As measured, CaTiO3 (Pnma) has a band gap of 3.2 eV (powder, 295 K, UV-vis absorption).
Q: What does DFT (r2SCAN) give for cubic calcium titanate?
A: The calculated band-gap energy is 2.34 eV.

Task: estimate the PBE0 result for α-cristobalite-like CO2 (space group P41212).
Answer: calculated band-gap energy 9.80 eV

Q: What does hybrid DFT (HSE06) give for scandium copper indium oxide (ScCu2InO4) (space group P-3m1, no. 164) (+1.5% (0001) biaxial strain)?
A: The calculated band-gap energy is 2.05 eV.

In the lab, SrTiO3 (perovskite) shows a band gap of 3.2 eV (approximate value).
Task: estimate the GW (G0W0@PBE) result for SrTiO3 (space group Amm2).
Answer: calculated band-gap energy 3.57 eV

Task: estimate the WC result for Pb5S3Se2 (space group R-3m, no. 166).
Answer: calculated band-gap energy 0.17 eV

Q: What does HSE06@PBE give for Mo4SeTe7 (space group Pm, no. 6) (-1.6% (001) biaxial strain)?
A: The calculated band-gap energy is 1.09 eV.

Task: estimate the DFT (PBEsol) result for the Cu-Ni-Sn compound Cu2NiSn (space group Pmmn, no. 59).
Answer: calculated band-gap energy 0.00 eV

Task: estimate the r2SCAN+rVV10 result for SiGe7 (space group Cm).
Answer: calculated band-gap energy 0.22 eV

Q: What does HSE06@PBE give for magnesium mercury fluoride (MgHgF4) (space group Cmmm, no. 65)?
A: The calculated band-gap energy is 4.08 eV.

Task: estimate the PBE+rVV10L result for a nanosheet of tungsten rhenium sulfide (WReS4) (in-plane uniaxial ε = +2%, ⊥ shortest lattice translation, other dimensions kept constant).
Answer: calculated band-gap energy 0.00 eV

Task: estimate the HSE06@PBE result for potassium sodium gallium oxide (KNaGa2O4) (space group P1, no. 1).
Answer: calculated band-gap energy 4.68 eV

Experimentally, SnO2 (Pbcn) has a band gap of 3.74 eV (film, optical transmission).
Task: estimate the vdW-DF-cx result for α-PbO2-type tin dioxide (space group Pbcn, no. 60).
Answer: calculated band-gap energy 1.22 eV

Q: What does rVV10 give for Ge2S3Sc2Se2 (space group P3m1, no. 156) (-1% (0001) biaxial strain)?
A: The calculated band-gap energy is 1.03 eV.

Q: What does DFT (PBEsol) give for yttrium aluminum nitride (Y2AlN3) (space group R3, no. 146)?
A: The calculated band-gap energy is 2.46 eV.

Q: What does LAK give for CoNiGeSi (space group Pmm2) (-2% biaxial strain in the (100) plane)?
A: The calculated band-gap energy is 0.00 eV.

Task: estimate the HSE06@PBE result for Al4As2PSb (space group Pm, no. 6) ((010) biaxial strain, ε_∥ = -2.25%, ε_⊥ = 0).
Answer: calculated band-gap energy 1.47 eV

Task: estimate the DFT (PBEsol) result for Cl2Cu2Mg3O4 (space group I4/mmm, no. 139) (remark: doubtful: it relaxed to a cell whose proportions differ from the given one's by over 8%).
Answer: calculated band-gap energy 0.00 eV

As measured, Pb0.5Sr0.5TiO3 (alloy) has an optical gap of 3.55 eV (film).
Task: estimate the DFT (r2SCAN) result for strontium lead titanium oxide (SrPbTi2O6) (space group Fm-3m, no. 225).
Answer: calculated band-gap energy 2.25 eV

Task: estimate the HSE06@PBE result for BrGePPb (space group Pmn2_1, no. 31) (+1% (010) biaxial strain).
Answer: calculated band-gap energy 0.96 eV

Measurements on Al0.75Ga0.25N (alloy, wurtzite, P63mc) find a band gap of 5.25 eV (film, 300 K, deep-UV photoluminescence).
Q: What does revPBE give for aluminum gallium nitride (Al3GaN4) (space group C2/m, no. 12) (at 6 GPa)?
A: The calculated band-gap energy is 3.25 eV.

As measured, LiNbO3 (R3c) has an optical gap of 3.9 eV (single crystal, 298 K, approximate, absorption edge near 320 nm, undoped, unreduced).
Q: What does PBE0@PBE give for ferroelectric LiNbO3 (space group R3c) (-3% uniaxial strain along [11-20])?
A: The calculated band-gap energy is 6.07 eV.

Task: estimate the mBJ result for Mg3CdZn2O6 (space group Cm) (+2.4% biaxial strain in the (001) plane).
Answer: calculated band-gap energy 3.34 eV

Task: estimate the DFT (PBE) result for Ge2MoNbSi2 (space group F222, no. 22) (under uniaxial strain of -0.75% in the [100] direction).
Answer: calculated band-gap energy 0.00 eV

Q: What does GW (G0W0@PBE) give for barium lead hafnium oxide (BaPbHf2O6) (space group Cm, no. 8) (remark: doubtful: the step to a band edge, which was taken from another method's bands, may not hold here)?
A: The calculated band-gap energy is 4.45 eV.

Q: What does DFT (r2SCAN) give for a nanosheet of MoSeTe (biaxially strained in plane by -1.2%)?
A: The calculated band-gap energy is 1.45 eV.

In the lab, unstrained Pd2Si (P-62m) shows a band gap of 0 eV (a metal, no gap).
Q: What does DFT (LDA) give for Pd2Si (space group Fm-3m) (+1.5% biaxial strain in the (001) plane, other dimensions held)?
A: The calculated band-gap energy is 0.00 eV.

Task: estimate the r2SCAN0 result for copper indium gallium oxide (Cu4In3GaO8) (space group P2/m, no. 10).
Answer: calculated band-gap energy 2.76 eV

Q: What does WC give for CNNb2 (space group P4/mmm, no. 123)?
A: The calculated band-gap energy is 0.00 eV.

Task: estimate the DFT (PBEsol) result for titanium tantalum silicide (TiTaSi2) (space group P-6m2, no. 187) (-1.2% (010) biaxial strain).
Answer: calculated band-gap energy 0.00 eV

Q: What does DFT (LDA) give for GeSb2Te4 (GST124) (space group R3m, no. 160) (applied [1-100]–[11-20] shear of +1.8%) (remark: doubtful: the gap is so narrow that the bands may be crossed or inverted)?
A: The calculated band-gap energy is 0.04 eV.

Experimentally, BaTiO3 (Pm-3m) has a band gap of 3.41 eV (thermal gap from high-temperature equilibrium conductivity (above 600 C), conductivity minimum vs PO2).
Task: estimate the GW (G0W0@PBE) result for cubic perovskite barium titanate.
Answer: calculated band-gap energy 3.05 eV

Task: estimate the AM05 result for ScTe (space group P63/mmc) (+3% uniaxial strain along [0001]).
Answer: calculated band-gap energy 0.00 eV